compound, space group, theory, mean atomic volume [Å³/atom], experiment
C20H14N4O4, P-1, r²SCAN+rVV10, 9.8, "volume = 10.40 Å³/atom (90 K, diffraction)"